Cs2CaCd2S4 (space group C2/m) by PBEsol (remark: doubtful: it relaxed to a cell whose proportions differ from the given one's by over 8%) -> computed width of the largest electronic gap close to E_F 1.953 eV, computed electronic gap between occupied and empty levels 1.953 eV
BrFOSn2 (space group C2/m, No. 12) by HISS -> computed width of the largest electronic gap close to E_F 2.758 eV, computed electronic gap between occupied and empty levels 2.758 eV
AuI4NaO12 (space group P1, No. 1) by DD-RSH-CAM -> computed width of the largest electronic gap close to E_F 5.142 eV, computed electronic gap between occupied and empty levels 5.142 eV [expt.: band gap 2.6 eV]
GeMnNa2O4 (space group Pc, No. 7), Sb(Mn), 1 in 4 by HSE06 -> computed width of the largest electronic gap close to E_F 2.375 eV, computed electronic gap between occupied and empty levels 1.039 eV, net spin magnetic moment per cell 16 μB, maximum spin magnetic moment on a single atom 4.264 μB
Ge2Si3 (space group Imma), Ga substituting for Si (site 1 of 3), 16.7% Ga by HSE06 -> computed width of the largest electronic gap close to E_F 0.349 eV, computed electronic gap between occupied and empty levels 0.000 eV
CsLiMnTe2 (space group I-4m2, No. 119) by DD-r2SCANH (remark: not the ground state) -> computed width of the largest electronic gap close to E_F 2.898 eV, computed electronic gap between occupied and empty levels 2.898 eV, maximum spin magnetic moment on a single atom 4.503 μB
GaIn2N6Sc3 (space group P-3m1, No. 164), O(i)^{0}, 36-atom cell by evGW0@PBEsol -> computed width of the largest electronic gap close to E_F 1.539 eV, computed electronic gap between occupied and empty levels 1.539 eV
Ag2F7MgSc (space group Imm2, No. 44), Br(F) (site 1 of 6), 1 in 28 by rev-vdW-DF2 -> computed width of the largest electronic gap close to E_F 1.662 eV, computed electronic gap between occupied and empty levels 1.662 eV
Al3As4Ga3P2 (space group Pm, No. 6) by HSE06 -> computed width of the largest electronic gap close to E_F 1.930 eV, computed electronic gap between occupied and empty levels 1.930 eV
Al8As7Sb (space group Cm), neutral Al vacancy (site 6 of 8), 32-atom cell by AM05 -> computed width of the largest electronic gap close to E_F 0.988 eV, computed electronic gap between occupied and empty levels 0.000 eV
Ba3O8V2 (space group R-3m, No. 166), Rh(V), 1 in 4 by PBEsol (remark: doubtful) -> computed width of the largest electronic gap close to E_F 1.247 eV [expt.: undoped Ba3O8V2 (rhombohedral, R-3m): optical gap 4.0 eV (fundamental absorption boundary, optical absorption)]
O2Se (space group P212121, No. 19), Sb(Se), 1 in 8 by DD-r2SCANH (remark: doubtful) -> computed width of the largest electronic gap close to E_F 2.626 eV
S2Se4Zr3 (space group P3m1, No. 156), N(Se) (site 4 of 4), 1 in 16 by HSE06+D3(BJ) -> computed width of the largest electronic gap close to E_F 0.854 eV, computed electronic gap between occupied and empty levels 0.000 eV
rock-salt CaO, Te(Ca), 1 in 16 by HSE06 (remark: doubtful: the run may have ended in a false, metastable or unconverged electronic or spin state) -> computed width of the largest electronic gap close to E_F 1.585 eV, computed electronic gap between occupied and empty levels 1.585 eV, net spin magnetic moment per cell 2 μB, maximum spin magnetic moment on a single atom 0.540 μB [expt.: undoped CaO (Fm-3m): band gap 7.0 eV]
2H-WS2 (space group P63/mmc), neutral S interstitial, 24-atom cell by B3LYP (remark: doubtful: the cells may differ in a second way, such as a distortion that only some of them made, so their differences needn't come from the stated change) -> computed width of the largest electronic gap close to E_F 1.758 eV, computed electronic gap between occupied and empty levels 1.758 eV [expt.: undoped WS2 (P63/mmc): band gap 1.4 eV (indirect, bulk)]
Ca2MnO7V (space group Cm, No. 8), Va(O)^{0} (site 5 of 5), 33-atom cell by HSE06 -> computed width of the largest electronic gap close to E_F 2.838 eV, computed electronic gap between occupied and empty levels 2.838 eV, net spin magnetic moment per cell 8 μB, maximum spin magnetic moment on a single atom 2.492 μB
Ag2CuPSe4 (space group I-4, No. 82) by PBEsol0 -> computed width of the largest electronic gap close to E_F 2.003 eV, computed electronic gap between occupied and empty levels 2.003 eV
CdCu2GeS2Te2 (space group C2, No. 5) by DSH -> computed width of the largest electronic gap close to E_F 1.324 eV, computed electronic gap between occupied and empty levels 1.324 eV
beta-Y2Si2O7 (space group C2/m) by MN15 -> computed width of the largest electronic gap close to E_F 7.939 eV, computed electronic gap between occupied and empty levels 7.939 eV
Cs3O4Re (space group I-42m, No. 121) by B3PW91 -> computed width of the largest electronic gap close to E_F 3.490 eV, computed electronic gap between occupied and empty levels 3.490 eV
ordered Sn0.25Ge0.625Si0.125 (space group Pmm2, No. 25), Si(Ge)^{0} (site 3 of 5), 32-atom cell by PBEsol0 -> computed width of the largest electronic gap close to E_F 0.756 eV, computed electronic gap between occupied and empty levels 0.756 eV
ordered Cs0.5Rb1.5KBi (space group P3m1, No. 156), Cs(K)^{0} (next to 3 Bi, 3 Cs and 3 Rb), 32-atom cell by HSE06 -> computed width of the largest electronic gap close to E_F 0.337 eV, computed electronic gap between occupied and empty levels 0.337 eV
WO3 (space group P-421m), Bi substituting for W, 25% Bi by HSEsol -> computed width of the largest electronic gap close to E_F 1.688 eV, computed electronic gap between occupied and empty levels 0.000 eV [expt.: undoped WO3 (P21/c): band gap 2.7 eV]
Ca3CoMnO6 (space group R-3c, No. 167), Vac(O)^{0}, 44-atom cell by HSE06 -> computed width of the largest electronic gap close to E_F 1.890 eV, computed electronic gap between occupied and empty levels 1.890 eV, net spin magnetic moment per cell 24 μB, maximum spin magnetic moment on a single atom 3.223 μB [expt.: Ca3CoMnO6 (R-3c): band gap 1.73 eV (film, UV-visible absorption)]